rhombohedral Ag6TeSe6 (R-3m) / TASK / mean density of states in a window of roughly ±0.4 eV centred on E_F 0.380 states/eV per atom
CoFe4 (C2/m) / AM05 (remark: doubtful) / mean density of states in a window of roughly ±0.4 eV centred on E_F 1.558 states/eV per atom / electron spin polarization in an energy window around E_F 1.18 % / maximum local spin moment 1.340 μB
CaMg5La4 (P2/m) / r²SCAN / mean density of states in a window of roughly ±0.4 eV centred on E_F 0.897 states/eV per atom
tetragonal PdNi4 (I4/m) / PBEsol+SOC / mean density of states in a window of roughly ±0.4 eV centred on E_F 1.513 states/eV per atom / maximum local spin moment 0.678 μB / largest orbital moment magnitude on any atom 0.055 μB
orthorhombic Ni2PdInSn2 (Imma) / r²SCAN / mean density of states in a window of roughly ±0.4 eV centred on E_F 0.383 states/eV per atom / ω_max(Γ) of the simulation cell 243.2 1/cm / energy of mixing ΔE_mix (reference states: Ni3InSn2 and Pd3InSn2, both in space group P6/mmm) 24.61 meV per atom
TiSe (Pnma) / BEEF-vdW / mean density of states in a window of roughly ±0.4 eV centred on E_F 0.665 states/eV per atom
orthorhombic La4Au2Zn3Ag3 (Fmm2) / PBEsol / mean density of states in a window of roughly ±0.4 eV centred on E_F 0.721 states/eV per atom / ω_max(Γ) of the simulation cell 176.8 1/cm
orthorhombic RhCdIn (Imma) / LDA / mean density of states in a window of roughly ±0.4 eV centred on E_F 0.349 states/eV per atom / energy of mixing ΔE_mix (reference states: RhIn2 and RhCd2, both in space group I4/mcm) -48.14 meV per atom
LaCdSi (Cmcm) / AM05 / mean density of states in a window of roughly ±0.4 eV centred on E_F 0.635 states/eV per atom
monoclinic HfSn2Se4Te2 (C2/m) / rVV10 / mean density of states in a window of roughly ±0.4 eV centred on E_F 0.358 states/eV per atom / VRH shear modulus G 9.85 GPa / Young's modulus E in the Hill approximation 26.01 GPa / ω_max(Γ) of the simulation cell 193.2 1/cm / ν_VRH 0.320
CuAuF4 (C2/m) / LDA / mean density of states in a window of roughly ±0.4 eV centred on E_F 0.521 states/eV per atom / maximum local spin moment 0.000 μB
monoclinic SnC3Si6 (Cm) / PBEsol / mean density of states in a window of roughly ±0.4 eV centred on E_F 0.119 states/eV per atom / VRH shear modulus G 79.01 GPa / Young's modulus E in the Hill approximation 196.8 GPa / ω_max(Γ) of the simulation cell 882.3 1/cm / ν_VRH 0.246 / speed of sound (longitudinal, polycrystalline) 8.091 km s⁻¹
trigonal ordered SnSe1.25Te0.75 (P3m1) / rVV10 (remark: doubtful) / mean density of states in a window of roughly ±0.4 eV centred on E_F 0.580 states/eV per atom
hexagonal Nb3C2As (P63/mmc) / r²SCAN / mean density of states in a window of roughly ±0.4 eV centred on E_F 0.494 states/eV per atom
tetragonal LaRuGe (P4/nmm) / vdW-DF3-opt2 / mean density of states in a window of roughly ±0.4 eV centred on E_F 0.718 states/eV per atom
cubic ScTiFe4 (F-43m) / SOGGA (remark: doubtful) / mean density of states in a window of roughly ±0.4 eV centred on E_F 0.904 states/eV per atom / electron spin polarization in an energy window around E_F -3.07 % / maximum local spin moment 1.647 μB
tetragonal ordered V4Mo0.5W0.5Al (I4/mmm) / HSE06 / mean density of states in a window of roughly ±0.4 eV centred on E_F 0.613 states/eV per atom / ω_max(Γ) of the simulation cell 375.3 1/cm / energy of mixing ΔE_mix (reference states: V4MoAl and V4WAl, both in space group P4/mmm) 1.366 meV per atom
tetragonal In2AlBSb4 (P-42m) / LDA / mean density of states in a window of roughly ±0.4 eV centred on E_F 0.093 states/eV per atom
tetragonal CoNi3 (P4/mmm) / HSE06 / mean density of states in a window of roughly ±0.4 eV centred on E_F 0.440 states/eV per atom / electron spin polarization in an energy window around E_F -53.89 % / maximum local spin moment 2.169 μB [measured: CoNi3 (Fm-3m): ordered moment = 1.9 μB (for Co, neutron diffraction)]
orthorhombic Ru2CuPtO8 (Immm), -0.5% biaxial strain in the (100) plane / PBEsol / mean density of states in a window of roughly ±0.4 eV centred on E_F 0.632 states/eV per atom / strain-induced change in total energy 0.490 meV per atom / direction-averaged in-plane stress σ_ip (positive for tension) -1.554 GPa
trigonal In3N2P (P3m1) / PBEsol / mean density of states in a window of roughly ±0.4 eV centred on E_F 0.076 states/eV per atom
monoclinic Ag3Au3Zn4 (C2/m) / LDA / mean density of states in a window of roughly ±0.4 eV centred on E_F 0.255 states/eV per atom
monoclinic In3GaAs2NSb (Cm) / AM05 / mean density of states in a window of roughly ±0.4 eV centred on E_F 0.193 states/eV per atom
orthorhombic NbIn3 (Fmmm) / HSE06 / mean density of states in a window of roughly ±0.4 eV centred on E_F 0.145 states/eV per atom
MnCN2 (P-6m2), on the lattice of FeCN2 / LDA / mean density of states in a window of roughly ±0.4 eV centred on E_F 0.420 states/eV per atom / maximum local spin moment 3.921 μB
monoclinic AuSn (P2/m) / rev-vdW-DF2 / mean density of states in a window of roughly ±0.4 eV centred on E_F 0.399 states/eV per atom
pyrochlore Lu2V2O7 (Fd-3m), +1.2% uniaxial strain along [110] / r²SCAN / mean density of states in a window of roughly ±0.4 eV centred on E_F 0.217 states/eV per atom / electron spin polarization in an energy window around E_F 99.97 % / maximum local spin moment 0.889 μB / strain-induced change in total energy 1.137 meV per atom / uniaxial stress (tension positive) 2.725 GPa [measured: unstrained Lu2V2O7 (Fd-3m): ordered moment = 0.97 μB (powder, for V, 5 K, SQUID saturation moment per V)]
cubic CuV2O4 (Fd-3m) / PBEsol+SOC (remark: not the ground state) / mean density of states in a window of roughly ±0.4 eV centred on E_F 0.787 states/eV per atom / maximum local spin moment 1.366 μB / largest orbital moment magnitude on any atom 0.030 μB
Ta5NbN6 (I4/mmm) / HSE06 / mean density of states in a window of roughly ±0.4 eV centred on E_F 0.419 states/eV per atom
monoclinic HfZr2Ti6CN2 (Cm) / SCAN+rVV10 / mean density of states in a window of roughly ±0.4 eV centred on E_F 0.642 states/eV per atom / energy of mixing ΔE_mix (reference states: Zr3Ti6CN2 and Hf3Ti6CN2, both in space group C2/m) -0.686 meV per atom
AlCu (P21/m) / LDA / mean density of states in a window of roughly ±0.4 eV centred on E_F 0.262 states/eV per atom
tetragonal ordered In2.5Ga0.5S4 (I-4) / r²SCAN / mean density of states in a window of roughly ±0.4 eV centred on E_F 0.250 states/eV per atom